{"formula": "Ni5PdIn9", "sg": "P31m", "xc": "PET-OMat-S (machine-learned potential)", "softest optical mode frequency at q = 0 (negative if unstable) [cm⁻¹]": 42.14}
{"formula": "Cu1 In1 Sn1", "sg": "P4mm", "case": "at 1 gigapascals", "xc": "PBEsol", "unit cell dimension a [Å]": 3.165, "lattice constant c [Å]": 11.95, "ρ [g cm⁻³]": 8.240, "average distance from each atom to its closest neighbor [Å]": 2.870, "shortest bond length from Cu to its first coordination sphere [Å]": 2.788, "largest Cu–ligand distance in the first coordination shell [Å]": 3.593}
{"formula": "Bi2 Rb2 S1 Sc2", "sg": "I4/mmm", "xc": "r²SCAN", "DOS within ~0.2 eV of E_F [states/eV per atom]": 0.196}
{"formula": "In4TeSe2S", "sg": "P3m1", "xc": "SevenNet-l3i5+D3(BJ) (machine-learned potential)", "softest optical mode frequency at q = 0 (negative if unstable) [cm⁻¹]": 15.79}
{"formula": "C1 N1 Nb2 V2", "sg": "P3m1", "xc": "OFR2", "formation enthalpy [eV per atom]": -0.76}
{"formula": "Al5 Co1 Ni4", "sg": "P3m1", "xc": "LDA", "DOS within ~0.2 eV of E_F [states/eV per atom]": 0.717, "spin polarisation near the Fermi level [%]": -21.39, "maximum atom-resolved spin moment [μ_B]": 0.909}
{"formula": "C5 Mo2 Ti2 W1", "sg": "R3m", "xc": "GAM", "calculated electronic band gap [eV]": 0.00}
{"formula": "Pt1 S6 V2", "sg": "C2/m", "case": "uniaxial strain ε = -1% along [010]", "xc": "HSE06+D3(BJ)", "DOS within ~0.2 eV of E_F [states/eV per atom]": 0.114}
{"formula": "Fe11 Si5", "sg": "Pm-3m", "xc": "MACE-MPA-0 (machine-learned potential)", "modulus of rigidity (Hill average) [GPa]": 98.68, "E_VRH [GPa]": 256.0, "single-crystal elastic constant C11 [GPa]": 295.3, "single-crystal elastic constant C12 [GPa]": 167.7, "single-crystal elastic constant C44 [GPa]": 132.2, "VRH Poisson's ratio": 0.297}
{"formula": "Co4 Cu4 Ru1", "sg": "I4/mmm", "xc": "r²SCAN+rVV10", "magnetic moment [Bohr magnetons per atom]": 1.03}
{"formula": "Co1 Fe2 Pd9", "sg": "P4/mmm", "case": "shear strain of +6.75% between the [001] and [100] directions", "xc": "SevenNet-l3i5 (machine-learned potential)", "strain energy per atom [meV per atom]": 21.34, "shear stress τ [GPa]": 6.841}
{"formula": "S3 Sn2 Te3 V1", "sg": "P3m1", "xc": "r²SCAN+rVV10", "ρ [g cm⁻³]": 5.448, "average distance from each atom to its closest neighbor [Å]": 2.675, "unit cell dimension a [Å]": 3.773, "lattice constant c [Å]": 18.97, "average V-site bond length (3 nearest neighbors) [Å]": 2.379}
{"formula": "C4 Si2 V1 W1", "sg": "P3m1", "xc": "HSE06", "remark": "doubtful: it includes the strain energy of another functional's geometry", "formation enthalpy [eV per atom]": 0.07}
{"formula": "anatase TiO2", "sg": "I41/amd", "case": "-1.5% uniaxial strain along [100], other dimensions held", "xc": "HSE06", "strong optical absorption onset E_onset at 10 μm⁻¹ [eV]": 4.285, "index of refraction n for 589 nm light": 2.260, "imaginary part of the refractive index at 589 nm": 0.000, "index of refraction n for 193 nm light": 2.132, "lab value": "unstrained TiO2 (anatase, I41/amd): refractive index 2.534 (single crystal, at 589 nm, mean of principal indices)"}
{"formula": "Ir1 La8 Ru1 Zn6", "sg": "Cmmm", "xc": "PET-OMAD-S (machine-learned potential)", "cell volume per atom [Å3/atom]": 24.2}
{"formula": "FeMnPt4Ni4", "sg": "P4mm", "xc": "HSE06", "remark": "not the ground state", "formation enthalpy [eV per atom]": -0.39}
{"formula": "Ag3 As1 O4", "sg": "P-43n", "case": "-3% isotropic strain within the (001) plane", "xc": "HSE06", "remark": "doubtful", "calculated smallest valence-to-conduction band gap at the same k-point [eV]": 1.208, "lab value": "unstrained Ag3 As1 O4 (P-43n): band gap 1.6 eV (powder)"}
{"formula": "Al4 V5", "sg": "I4/mmm", "case": "-0.5% isotropic strain within the (110) plane", "xc": "MACE-MPA-0 (machine-learned potential)", "strain energy per atom [meV per atom]": 0.430, "direction-averaged in-plane stress σ_ip (positive for tension) [GPa]": -0.990}
{"formula": "orthorhombic SiSe2", "case": "-1.5% isotropic strain within the (001) plane", "xc": "GLLB-SC", "calculated electronic band gap [eV]": 3.12, "lab value": "unstrained SiSe2 (phase not stated): band gap 2.4 eV"}
{"formula": "Co3 Ir3 Mo2", "sg": "Pm", "case": "uniaxial strain ε = +1% along [100]", "xc": "PBEsol+DMFT", "calculated electronic band gap [eV]": 0.00}
{"formula": "vacancy-ordered double perovskite Cs2TeCl6", "xc": "HSE06", "cell volume per atom [Å3/atom]": 34.3, "lab value": "volume 31.69 Å³/atom (diffraction)"}
{"formula": "Br1 Cr2 I1 Te2", "sg": "Pmm2", "case": "in the ferromagnetic phase", "xc": "MS0", "magnetic moment [Bohr magnetons per atom]": 1.00}
{"formula": "Cr1 S4 V2", "sg": "P-1", "xc": "HSE06", "maximum atom-resolved spin moment [μ_B]": 2.780}
{"formula": "Hf1 Nb1 Pt1 S6", "sg": "P3m1", "xc": "SCAN+rVV10", "DOS within ~0.2 eV of E_F [states/eV per atom]": 0.261}